{"compound": "Mo2RuB2", "space_group": "Pnnm", "method": "DFT-r2SCAN", "unscreened Drude ħω_p [eV]": 3.62, "lowest of the three principal unscreened plasma energies [eV]": 2.91, "−ε1/ε2 at 633 nm": 0.13, "total solar absorptance of an opaque surface [%]": 36, "visible transmittance T_vis at a film thickness of 10 nm [%]": 16, "width of the energy range where the principal components of Re ε differ in sign [eV]": 0.00}
{"compound": "C19H13ClO", "space_group": "Pc", "method": "r2SCAN+rVV10", "principal EFG component Vzz at the O site [×10²¹ V/m²]": -17.2, "asymmetry parameter η of the O EFG tensor": 0.10, "magnitude of e²qQ/h at the O site [MHz]": 10.6, "frequency of the uppermost O NQR line [MHz]": 3.18, "principal EFG component Vzz at the Cl site [×10²¹ V/m²]": 34.0, "asymmetry parameter η of the Cl EFG tensor": 0.13}
{"compound": "Cs2Ru(NO)Cl5·2H2O", "space_group": "P2_1/c", "method": "DFT-r2SCAN", "cell volume per atom [Å³ per atom]": 20.6, "lab value": "volume = 20.13 Å³/atom (diffraction)"}
{"compound": "Pb(PF6)F", "space_group": "P-1", "method": "r2SCAN+rVV10", "calculated Eg^dir [eV]": 6.23, "calculated E_gap with SO coupling [eV]": 5.65}
{"compound": "La2Pd2Pt4P", "space_group": "I4/mmm", "method": "DFT-r2SCAN", "small-sphere absorption in water over the 400–700 nm range [μm²/μm³]": 16, "small-sphere absorption in water over the 700–1350 nm range [μm²/μm³]": 5.8}
{"compound": "Sc3RuRh2Al3", "space_group": "P-62m", "method": "DFT-r2SCAN", "small-sphere absorption in water over the 400–700 nm range [μm²/μm³]": 14, "small-sphere absorption in water over the 700–1350 nm range [μm²/μm³]": 7.3}
{"compound": "Na2NpN3", "space_group": "C2/m", "method": "DFT-r2SCAN", "electron effective mass [m0]": 13.00}
{"compound": "CsMnICl2", "space_group": "R-3m", "method": "r2SCAN+U+rVV10", "net spin moment [μB/atom]": 0.00}
{"compound": "BiFe2ScO6", "space_group": "R3", "method": "r2SCAN+U", "VB effective density of states at room temperature [cm⁻³]": 8.8e+19, "VB1–VB2 splitting in the spin channel of the VBM [eV]": 0.50, "splitting between the highest spin-up and highest spin-down valence states [eV]": 0.06}
{"compound": "half-Heusler ZrCoBi", "method": "DFT-r2SCAN", "6p orbital population per Bi atom (occupied states)": 3.6, "band center ε_6p − E_VBM of occupied Bi states [eV]": -3.18}
{"compound": "LaIr2P", "space_group": "Cmcm", "method": "DFT-r2SCAN", "spectral reflectance R(λ) at 450 nm [%]": 49, "spectral reflectance R(λ) at 550 nm [%]": 50, "spectral reflectance R(λ) at 633 nm [%]": 51, "spectral reflectance R(λ) at 650 nm [%]": 51}
{"compound": "YCoRu2Ga4", "space_group": "R-3m", "method": "DFT-r2SCAN", "cell volume per atom [Å³ per atom]": 15.8}